Q: What does evGW@r2SCAN give for ScSeF (space group #12) (+2.25% biaxial strain in the (001) plane, other dimensions held)?
A: The theoretical Eg (direct) is 4.193 eV.

Task: estimate the DFT-PBEsol result for orthorhombic perovskite InYO3 (+1.6% biaxial strain in the (010) plane, other dimensions held) (remark: without LO-TO splitting).
Answer: top zone-centre optical mode 575 1/cm
In experiments on unstrained InYO3 (P63cm), the highest zone-centre phonon is 611 cm⁻¹ (powder, 295 K, Raman).